First-principles data

compound; space group; system; functional; remark; volume [Å³ per atom]; observed
MnNi; P4/mmm, tetragonal; -; PET-OMATPES (a learned potential that was trained on r2SCAN), at its own relaxed structure and not DFT's; in space group Pm-3m; 12.4; volume = 11.89 Å³/atom (diffraction)
KF; Fm-3m; -; PBE+D3; -; 19.1; volume = 19.11 Å³/atom (diffraction)
TlAsS2; P2_1/c, monoclinic; -; r2SCAN meta-GGA; -; 27.2; volume = 25.76 Å³/atom (diffraction)
chromium carbonyl (CrC6O6); Pnma, orthorhombic; -; r2SCAN+D3; D3 may have made this false; 14.5; volume = 15.90 Å³/atom (diffraction)
cotunnite-type thorium(IV) sulfide; -; -; BEEF-vdW; -; 22.9; volume = 22.29 Å³/atom (diffraction)
barium magnesium fluoride (BaMgF4); Cmc2_1, orthorhombic; -; PBEsol, at 300 K with vibrations, on the crystal relaxed again in that; -; 14.8; volume = 14.43 Å³/atom (10 K, diffraction)
CsCl-type LuIr; -; -; vdW-DF-cx; -; 18.2; volume = 18.50 Å³/atom (diffraction)
perovskite potassium magnesium trifluoride; Pm-3m, cubic; on the r2SCAN structure; AFQMC; in a supercell of 10 atoms, carried to the infinite crystal by the RPA; 12.7; volume = 12.70 Å³/atom (diffraction)
NaCrSi2O6; C2/c; -; vdW-DF2; -; 11.1; volume = 10.50 Å³/atom (297 K, diffraction)
pyrophanite (manganese(II) titanate); R-3, rhombohedral; -; r2SCAN+rVV10; -; 10.7; volume = 10.89 Å³/atom (diffraction)
Heusler Pd2TiIn; -; -; vdW-DF-cx; -; 16.2; -
zinc-blende beryllium telluride; -; -; BEEF-vdW; -; 23.0; -
pyrite-type ruthenium disulphide; -; -; DFT (PBEsol); -; 14.5; volume = 14.72 Å³/atom (diffraction)
CePt2; Fd-3m, cubic; -; LAK; -; 20.5; -
hexagonal Laves phase ScFe2; P6_3/mmc, hexagonal; -; rev-vdW-DF2; -; 13.6; ScFe2 (Fd-3m): volume = 14.53 Å³/atom (diffraction)
D022 NbAl3; I4/mmm; -; revPBE+D3; -; 15.1; -
1T-zirconium(IV) sulfide; P-3m1, trigonal; -; SCAN; -; 23.9; -
dolomite calcium magnesium carbonate; -; -; SCAN; -; 10.5; volume = 10.65 Å³/atom (diffraction)
diarsenic pentoxide (As2O5); P2_12_12_1, orthorhombic; -; DFT (PBE); -; 12.8; volume = 12.07 Å³/atom (diffraction)
scheelite-type sodium periodate; -; -; HSEsol; -; 13.6; volume = 14.18 Å³/atom (diffraction)
Ca5(BO3)3F; Cm, monoclinic; -; RPBE; -; 13.5; volume = 12.59 Å³/atom (diffraction)
Tb4GaSbS9; Aea2, orthorhombic; -; AM05; -; 21.4; volume = 21.94 Å³/atom (293 K, diffraction)
A-type praseodymium sesquioxide; P-3m1, trigonal; -; rVV10; -; 16.4; Pr2O3 (P321): volume = 15.40 Å³/atom (diffraction)
monoclinic Cu2GeS3; Cc; -; AM05; -; 18.0; -
NdIr2; Fd-3m, cubic; -; BLYP; -; 19.9; volume = 18.33 Å³/atom (diffraction)
Ba2InSbSe5; Cmc2_1, orthorhombic; -; r2SCAN+D4; -; 30.2; volume = 29.56 Å³/atom (153 K, diffraction)
PbO; P4/nmm; -; r2SCAN+rVV10; -; 19.8; volume = 19.64 Å³/atom (2 K, diffraction)
potassium triniobate (KNb3O8); Cmcm, orthorhombic; -; r2SCANh; -; 15.0; volume = 14.91 Å³/atom (diffraction)
mercury dichloride (HgCl2); Pnma, orthorhombic; -; HSE06 hybrid DFT; -; 31.9; volume = 27.37 Å³/atom (diffraction)
hcp magnesium metal; -; -; optB88-vdW; -; 22.8; volume = 23.79 Å³/atom (diffraction)
tetragonal lead tetroxide; -; -; MS2; -; 18.6; volume = 18.20 Å³/atom (293 K, diffraction)
1:2 ordered perovskite barium magnesium niobate; -; -; B3LYP; -; 14.0; volume = 13.64 Å³/atom (diffraction)